First-principles data

We ran PBE on Ti$_{2}$Rh$_{6}$B (space group Fm$\bar{3}$m, cubic) and found that its volume is 13.6 Å³ per atom.
We ran r2SCAN+rVV10 on KMgSb (space group P4/nmm, tetragonal) and found that its volume is 31.4 Å³ per atom. As measured, KMgSb (P4/nmm) has a volume of 31.65 Å³/atom (diffraction).
We ran r2SCAN+rVV10 on MgSbS$_{2}$Br (space group C2/m, monoclinic) and found that its volume is 23.2 Å³ per atom.
When CsPt$_{2}$Se$_{3}$ (space group R$\bar{3}$m, rhombohedral) is calculated with r2SCAN+rVV10, the volume is 27.9 Å³ per atom.
When TlCaF$_{5}$ (space group P4/mmm, tetragonal) is calculated with r2SCAN, the volume is 12.1 Å³ per atom.
When Y$_{3}$Mg$_{2}$Ga$_{3}$ (space group P6$_{3}$/mcm, hexagonal) is calculated with PBE, the volume is 23.9 Å³ per atom.
We ran r2SCAN on CsP2O4N (space group Cm) and found that its volume is 16.3 Å³ per atom.
When HfTaCo$_{2}$ (space group Fm$\bar{3}$m, cubic) (spin-unpolarized) is calculated with r2SCAN, the volume is 14.6 Å³ per atom.
When LiLaCdAs$_{2}$ (space group P3m1, trigonal) is calculated with r2SCAN, the volume is 24.1 Å³ per atom.
We ran r2SCAN on Mg5Tl (space group Cm) and found that its volume is 23.3 Å³ per atom.
We ran r2SCAN on VTe$_{2}$ (space group R3m, rhombohedral) and found that its volume is 27.4 Å³ per atom. Measurements on VTe2 (C2/m) find a volume of 24.47 Å³/atom (diffraction).
We ran r2SCAN on Tm$_{6}$InPb (space group Fm$\bar{3}$m, cubic) and found that its volume is 27.3 Å³ per atom.